Simulation summary

Compound & Space group & System & Theory & Result & measured \\
\hline
2H-CuYO2 & - & - & DFT (PBE) & mass density 4.897 g/cc; average nearest-neighbour interatomic distance 1.949 Å; unit-cell edge length a 3.552 Å; unit-cell parameter c 11.45 Å; ⟨d⟩ from the Y site to its 6 NNs 2.294 Å & a = 3.522, c = 11.42 Å (powder) \\
Zn3HgCd2Te6 & P3m1, No. 156 & P3m1 order with 30% unlike pairs & DFT (PBEsol) & mass density 6.165 g/cc; average nearest-neighbour interatomic distance 2.700 Å; unit-cell edge length a 4.431 Å; unit-cell parameter c 43.95 Å & - \\
Fe5ZnO8 & F-43m & +1.2% uniaxial strain along [110] & DFT (PBE) & mass density 5.159 g/cc; average nearest-neighbour interatomic distance 1.964 Å; shortest Zn nearest-neighbour distance 1.969 Å; distance from Zn to its farthest first-shell neighbor 1.972 Å; average lateral strain -0.405 % & - \\
Cu2PtCo & Pmmm, No. 47 & - & DFT (PBEsol) & mass density 12.94 g/cc; average nearest-neighbour interatomic distance 2.512 Å; unit-cell edge length a 2.643 Å; b lattice parameter 3.559 Å; unit-cell parameter c 5.198 Å; ⟨d⟩ from the Pt site to its 12 NNs 2.611 Å & - \\